First-principles data

Calculations on h-BN (space group P63/mmc) (-1.2% biaxial strain in the (0001) plane) with r2SCAN+rVV10 yield an elastic strain energy of 9.591 meV/atom and a mean biaxial stress (tension positive) of -14.43 GPa.
Calculations on AlB2N2P (space group Cm) (+0.5% biaxial strain parallel to (001)) with PBE+D3 yield a calculated direct gap E_g,dir of 1.232 eV.
Calculations on the hafnium zirconium titanium sulfide HfZrTi2S8 (space group P2/m) with PBE+D3(BJ) (remark: doubtful: the gap is so narrow that the bands may be crossed or inverted) yield a calculated direct gap E_g,dir of 0.093 eV.
Calculations on K3TaNb2O9 (space group Amm2) (+4.5% biaxial strain in the (100) plane) with DFT-r2SCAN yield a longest K–neighbour distance in the first coordination sphere of 3.237 Å and a relative change in the (100) interplanar spacing of -2.280 %.
With PET-MAD-S 1.6 (machine-learned potential), we obtain for CaF2-type cobalt disilicide (uniaxially strained by -2% along [111]) a cell volume per atom of 12.4 Å³ per atom. Experiment gives unstrained CoSi2 (Fm-3m) a volume of 12.87 Å³/atom (diffraction).
With r2SCAN+rVV10, we obtain for dipalladium silicide (Pd2Si) (space group Pnnm) (at 15 GPa) a calculated bandgap of 0.00 eV. Experimentally, Pd2Si (P-62m) at ambient pressure has a band gap of 0 eV (a metal, no gap).
Calculations on ordered Sn0.1Si0.4Ge0.5 (space group I-4m2) with DFT-r2SCAN yield a wavenumber of the lowest-lying optical phonon at the Brillouin zone centre (negative if imaginary) of 58.37 cm⁻¹.
Calculations on graphite (carbon) (space group P63/mmc) (-1% biaxial strain parallel to (0001)) with DFT (LDA) yield a cell volume per atom of 8.4 Å³ per atom. Experiment gives unstrained C (P63/mmc) a volume of 8.82 Å³/atom (diffraction).
With HSE06@PBE, we obtain for the indium aluminum antimonide In2AlSb3 (space group C2221) a calculated bandgap of 0.78 eV.
Calculations on cuprite red copper oxide (-1.2% biaxial strain parallel to (001)) with DFT-PBEsol (remark: doubtful) yield a mean biaxial stress (tension positive) of -0.098 GPa.
With RPBE, we obtain for BiFeCaPbO6 (space group F-43m) (remark: doubtful) an average DOS within approximately ±0.2 eV of the Fermi level of 0.108 states/eV per atom and a spin polarization ratio near the Fermi energy of -53.44 %.
With DFT-PBEsol, we obtain for a free-standing 2D crystal of VWSe2Te2 (uniaxial ε = +3% along the shortest lattice translation) an average DOS within approximately ±0.2 eV of the Fermi level of 0.516 states/eV per atom, an elastic strain energy of 4.032 meV/atom and an in-plane uniaxial stress (+ tensile, − compressive) of 1.323 N/m.
Calculations on Cu6FeGeS8 (space group F-43m) with DFT-PBEsol yield a lattice parameter a of 10.36 Å, a ρ_calc of 4.577 g cm⁻³, a mean nearest-neighbour distance of 2.225 Å, a shortest S–neighbor distance in the first coordination shell of 2.178 Å and a longest S–neighbour distance in the first coordination sphere of 2.267 Å.
With PW91, we obtain for MnFe2Ni3 (space group P2/m) (+3% biaxial strain in the (001) plane) an average DOS within approximately ±0.2 eV of the Fermi level of 0.719 states/eV per atom, a spin polarization ratio near the Fermi energy of -37.44 % and a largest atomic spin magnetic moment of 3.240 Bohr magnetons.
Calculations on rocksalt magnesium monoxide with DFT-PBE yield a calculated bandgap of 4.75 eV. Measurements on it find a band gap of 7.7 eV (approximate).
With rigid-ion Morse (force field), we obtain for sillimanite (Al2SiO5) (-3% biaxial strain parallel to (100)) an elastic strain energy of 19.17 meV/atom and a mean biaxial stress (tension positive) of -10.44 GPa.
With HSE06@PBE, we obtain for PtBrCl (space group Cc) a calculated bandgap of 2.06 eV.
With PBEsol+D3, we obtain for carbon dioxide (CO2) (space group C2/c) a cell volume per atom of 7.5 Å³ per atom. Experiment gives CO2 (Pa-3) a volume of 14.82 Å³/atom (150 K, diffraction).
Calculations on the nickel copper indium antimonide Ni2CuInSb (space group P3m1) with MACE-MPA-0 (machine-learned potential) (remark: without LO-TO splitting) yield an ω_max(Γ) of 229 cm⁻¹.
Calculations on fcc iridium (space group Fm-3m) with DFT-PBEsol yield an average DOS within approximately ±0.2 eV of the Fermi level of 0.896 states/eV per atom, a mean Fermi velocity ⟨v_F⟩ of 8.009 10⁵ m/s, a modulus of rigidity (Hill average) of 244.2 GPa, a modulus of elasticity (Hill average) of 605.9 GPa, a C11 of 648.1 GPa and a C12 of 259.2 GPa. Measurements on Ir (Fm-3m) find a shear modulus of 209 GPa (polycrystal, 298 K), a Young's modulus of 520 GPa (fcc), a C11 of 600 GPa (fcc, single crystal, 298 K) and a C12 of 242 GPa (single crystal, 300 K).
Calculations on Ta2NbCN2 (space group Imm2) (+2% biaxial strain in the (001) plane, other dimensions held) with DFT-PBE yield a mean nearest-neighbour distance of 2.118 Å, a shortest C–neighbor distance in the first coordination shell of 2.094 Å and a longest C–neighbour distance in the first coordination sphere of 2.234 Å.
With DFT-PBE, we obtain for ordered Hf0.75Zr0.25O2 (space group P-4m2) (-2% biaxial strain parallel to (001)) a m_e* of 1.10 mₑ.
With DFT (LDA), we obtain for rocksalt gallium mononitride (-1.5% biaxial strain parallel to (001)) a calculated bandgap of 0.30 eV. In experiments on unstrained GaN (2H, P63mc), the band gap is 3.4 eV.
Calculations on wurtzite aluminium nitride (+1% biaxial strain parallel to (0001)) with DFT-r2SCAN yield a lattice parameter a of 3.138 Å, a length of lattice vector c of 4.951 Å, a ρ_calc of 3.225 g cm⁻³, a mean nearest-neighbour distance of 1.900 Å, a shortest N–neighbor distance in the first coordination shell of 1.900 Å and a longest N–neighbour distance in the first coordination sphere of 1.903 Å. In experiments on unstrained AlN (P63mc), a = 3.112, c = 4.98 Å and the density is 3.28 g/cm³ (substrate ceramic).
With DFT-r2SCAN, we obtain for ordered Zr0.5Ti0.5O2 (space group P2/c) (remark: doubtful: it includes the strain energy of another functional's geometry) an E_form of -3.52 eV atom⁻¹. As measured, ZrTiO4 (alloy, Pbcn) has a formation enthalpy of -2024 kJ/mol (298 K, oxide-melt solution calorimetry).
Calculations on the tantalum niobium silicide Ta2NbSi6 (space group C222) (-2% biaxial strain parallel to (001)) with DFT-r2SCAN yield an average DOS within approximately ±0.2 eV of the Fermi level of 0.340 states/eV per atom, an elastic strain energy of 16.63 meV/atom and a mean biaxial stress (tension positive) of -9.497 GPa.
With DFT-r2SCAN, we obtain for Pb3CdSn2S6 (space group Cmmm) (+0.75% biaxial strain in the (100) plane) a longest Pb–neighbour distance in the first coordination sphere of 3.268 Å and a relative change in the (100) interplanar spacing of -0.218 %.
Calculations on the Co-Ru-Al compound CoRuAl2 (space group P4/mmm) (uniaxially strained by +1.5% along [001]) with DFT-PBE yield a calculated bandgap of 0.00 eV.
With HSE06@PBE, we obtain for ordered Sn0.5Si0.5O2 (space group Pc) a calculated direct gap E_g,dir of 4.484 eV.
Calculations on GeSi3C3Sn (space group C2) (+4.5% biaxial strain in the (001) plane, other dimensions held) with DFT-PBEsol yield an elastic strain energy of 54.11 meV/atom and a mean biaxial stress (tension positive) of 12.83 GPa.
Calculations on the strontium hafnium zirconium oxide Sr2HfZrO6 (space group Pmna) with HSE06@PBE yield a calculated direct gap E_g,dir of 5.553 eV.
Calculations on CuAu-ordered GaSb0.5As0.5 (space group P-4m2) (+2.25% biaxial strain parallel to (100)) with revTPSS yield an elastic strain energy of 9.241 meV/atom and a mean biaxial stress (tension positive) of 2.593 GPa.